Computed values

orthorhombic SnPb3SSe2Te (Pmmm) by LAK (remark: doubtful: the cell and its end members may not have kept one structure) => mixing enthalpy with respect to Pmmm Pb4SSe2Te and Pmmm Sn4SSe2Te -2.806 meV/atom
orthorhombic Ti2NbMoAl12 (Pmmm), Ge atom occupying an Al lattice site (site 5 of 6), site fraction 1/24 by rev-vdW-DF2 => density of states N(E) averaged over approximately EF ± 0.4 eV 0.294 states/eV per atom
SnGeBi2Sb2S8 (R3m) by DFT (LDA) (remark: doubtful: it includes the strain energy of another functional's geometry) => formation energy -0.37 eV per atom
trigonal Cd2MgS3 (P3m1), (11-20) slab, 8.2 Å thick film by optB86b-vdW => E_vac − E_VBM 6.29 eV
monoclinic Pb3Sn2Se2Te3 (C2) by DFT-PBEsol => average volume per atom 30.5 Å³/atom
rutile (titania), (001) slab, 7.4 Å thick film by PW91 (remark: doubtful: it includes the strain energy of another functional's geometry) => surface energy σ 1.58 J/m²; vs expt.: TiO2 (rutile, P42/mnm): mean surface energy 2.2 J/m² (surface enthalpy)
trigonal La5YO9 (P3m1), neutral vacancy on the La sublattice (site 2 of 5), 45-atom host supercell by DFT-PBEsol => net spin magnetic moment per cell 3 μB, max. atomic spin moment ms 0.241 μB
trigonal SnHfS2Te2 (P3m1) by DFT-PBE => density of states N(E) averaged over approximately EF ± 0.4 eV 0.301 states/eV per atom
K2Te (Immm), Bi substituting for Te, under +1% of biaxial strain in the (110) plane, 1 in 8 by DFT-PBE => net spin magnetic moment per cell 1 μB, max. atomic spin moment ms 0.233 μB
Au (Im-3m), (001) surface, 5.0 Å film by PW91 => E_vac − EF 4.95 eV; vs expt.: Au (fcc, Fm-3m): work function 5.47 eV (single crystal, (001) face)
monoclinic Zn5S3Te2 (C2) by DFT (r2SCAN) => reciprocal of the direction-averaged inverse hole effective mass 0.376 m_e
TiWTa4Al18 (Cmmm) by DFT-PBEsol => density of states N(E) averaged over approximately EF ± 0.4 eV 0.230 states/eV per atom
AlBN2, slab model of the (11-20) surface, approx. thickness: 8 Å, orientation: {110} (parent cubic basis), substitution: Sb for outermost Al by DFT-PBEsol => average nearest-neighbor distance 1.615 Å, thickness t measured between outermost atomic centres 8.161 Å, distance from a substituted site to the nearest host atom in the film 2.043 Å
orthorhombic TiNbB2 (Amm2), (010) slab, 9.8 Å thick film by DFT (r2SCAN) => average nearest-neighbor distance 2.060 Å, film thickness (nucleus to nucleus) 8.097 Å, shortest interatomic contact 1.749 Å
rhombohedral Ga5P2As3 (R3m), (11-20) slab, 4.0 Å thick film by DFT (LDA) => electron affinity 3.85 eV
BaCaZr2O6 (Fm-3m) by MACE-MPA-0+D3(BJ) (machine-learned potential) => formation energy -3.38 eV per atom
Co3Pd2, slab model of the (001) surface, approx. thickness: 8 Å, orientation: {210} (parent cubic basis), substitution: Ni for outermost Pd by LDA (VWN) => net magnetization 1.28 μB per atom
rhombohedral antimony sulfide (Sb2S3) (R-3m), two-dimensional crystal, 3-layer by PBE+D3(BJ) => E_vac − E_VBM 5.51 eV
WZ indium(III) phosphide by DFT-PBE => a-axis length 4.206 Å, c lattice constant 6.901 Å, ρ_calc 4.578 g/cm^3, average nearest-neighbor distance 2.578 Å, shortest interatomic contact 2.578 Å; vs expt.: InP (F-43m): density 4.79 g/cm³ (300 K); InP (P63mc): a = 4.142, c = 6.801 Å (nanostructure, X-ray diffraction)
tetragonal TiBrCl (P4/nmm), (100) slab, 9.2 Å thick film by DFT-PBE (remark: doubtful: the cells may differ in a second way, such as a distortion that only some of them made, so their differences needn't come from the stated change) => electron affinity 3.36 eV
rhombohedral AgAl3 (R-3m), (010) slab, 8.7 Å thick film by vdW-DF-C09 (remark: doubtful: it includes the strain energy of another functional's geometry) => surface energy σ 1.28 J/m²
stolzite (PWO), (001) slab, 6.1 Å thick film by DFT-PBE => electron affinity 3.68 eV
ZrGeSi4N8 (Pm) by DFT-PBE (remark: doubtful: it includes the strain energy of another functional's geometry) => mixing enthalpy with respect to P21/m GeSi2N4 and P21/m ZrSi2N4 34.44 meV/atom
monoclinic SbTaSe4 (Cm) by PBE+D3(BJ) => a-axis length 12.52 Å, lattice parameter b 3.553 Å, c lattice constant 6.617 Å, ρ_calc 7.106 g/cm^3, average nearest-neighbor distance 2.613 Å, conventional unit cell angle β 100.8 °
Pt3Se4Te2 (C2/m), (010) surface, 7.7 Å film by DFT-PBEsol => density of states N(E) averaged over approximately EF ± 0.2 eV 0.533 states/eV per atom
willemite-II silicon nitride (I-43d) by PET-OMat-S+D3(BJ) (machine-learned potential) => empirical-model Hv 24.54 GPa, polycrystalline longitudinal sound velocity 11.72 km/s, transverse sound velocity vt of the polycrystalline aggregate 6.843 km/s, Debye temperature from elastic constants 1064 K; vs expt.: Si3N4 (phase not stated): Vickers hardness 17 GPa (ceramic, HIPed with MgO additive, 10 kgf load), longitudinal speed of sound 10.66 km/s (ceramic, sample density 3.15 g/cm3), transverse speed of sound 6204 m/s (ceramic), Debye temperature 1248 K
zinc-blende gallium(III) phosphide, (110) slab, 15.6 Å thick film by DFT (LDA) => E_vac − E_VBM 5.40 eV; vs expt.: ionisation energy 6.01 eV ((110) face)
rhombohedral AlTaCSi (R3m), (11-20) slab, 6.1 Å thick film by revPBE => density of states N(E) averaged over approximately EF ± 0.2 eV 0.415 states/eV per atom
rhombohedral ScIn2GaO6 (R3), Sn atom occupying a Ga lattice site, site fraction 1/4 by DFT-PBE => substitution energy 1.46 eV
monoclinic HfSnS2Se2 (Cm) by DFT-PBE (remark: doubtful: it includes the strain energy of another functional's geometry) => formation energy -0.84 eV per atom
Mg6CdZnO8 (P4/mmm), neutral Mg vacancy (site 1 of 3), 32-atom cell, from the pure elements by DFT-PBEsol => E_f 6.68 eV
rhombohedral InGaO3 (R3c), Cd atom occupying an In lattice site, with 25% cadmium by DFT-PBEsol => calculated widest band gap in the vicinity of the Fermi level 1.436 eV, calculated HOMO-LUMO energy gap ΔEHL 0.000 eV; vs expt.: undoped InGaO3 (β-Ga2O3 type, C2/m): band gap 3.3 eV (approximate)